| formula | symmetry | system | theory | remark | result | measured |
|---|---|---|---|---|---|---|
| Ga3BP3Sb | Amm2 | on the lattice of Al3BP3Sb | AK13 | - | calculated VBM–CBM gap 1.47 eV | - |
| ordered Ca₃In₀.₅Ga₀.₅O | Fm3̄m | pressure: 2 GPa | hybrid DFT (HSE06) | without LO-TO splitting | top zone-centre optical mode 348 cm⁻¹ | - |
| Zr₃Zn | Cmcm | - | DFT-PBEsol | - | formation energy per atom -0.08 eV per atom | - |
| ordered Zn₀.₂₅Cd₀.₇₅As₂ | P3̄m1 | - | DFT-PBEsol | - | formation energy per atom 0.09 eV per atom | - |
| MgCaS₂ | P4/mmm | - | DFT (r2SCAN) | - | atomic volume 20.6 A^3/atom | - |
| Zn₅CdSe₆ | R3m | with the lattice vectors of CdZn₅S₆ | hybrid DFT (HSE06) | - | calculated smallest valence-to-conduction band gap at the same k-point 2.432 eV | unstrained Zn5CdSe6 (alloy, F-43m): band gap 2.43 eV (295 K, free-exciton photoluminescence) |
| PbCa₃S₄ | P4/mmm | - | PET-OMat-S (machine-learned potential) | - | wavenumber of the lowest-lying optical phonon at the Brillouin zone centre (negative if imaginary) 52.40 cm⁻¹ | - |
| CdAg₂SiTe₄ | I4̄2m | - | DFT-PBEsol | doubtful: the gap is so narrow that the bands may be inverted | harmonic mean of the directional hole effective masses 0.091 m_e | - |